Calculated properties

| formula | symmetry | system | theory | result | experiment |
|---|---|---|---|---|---|
| monoclinic Ni4Si3Ge | No. 6 | uniaxial [100] strain of +2% | DFT-PBE | a-axis length 5.359 Å; unit-cell edge length b 3.321 Å; unit cell dimension c 5.704 Å; density 6.406 g/cc; average nearest-neighbor distance ⟨d_NN⟩ 2.312 Å; shortest Si nearest-neighbour distance 2.290 Å | - |
| rhombohedral TlInV2O6 | No. 148 | R-3 site ordering, fraction of unlike pairs = 100% | DFT-PBEsol | density 3.634 g/cc; average nearest-neighbor distance ⟨d_NN⟩ 1.771 Å; unit cell dimension c 47.56 Å | - |
| CaCu5-type YCo5 | - | -1.5% biaxial strain in (0001), no Poisson relaxation | vdW-DF-C09 | net magnetic moment μ 1.05 Bohr magnetons per atom | unstrained YCo5 (P6/mmm): saturation moment per atom = 1.367 μB |
| BiOCl | - | sheet | DFT-PBE | average in-plane Young's modulus Y_2D 61.86 N/m | - |